DFT results

Within PBE, zirconium silicon telluride (ZrSiTe) [P4/nmm, no. 129] (remark: doubtful) is found to have a c lattice constant of 10.07 angstrom. Measurements on it find a = 3.7, c = 9.51 Å.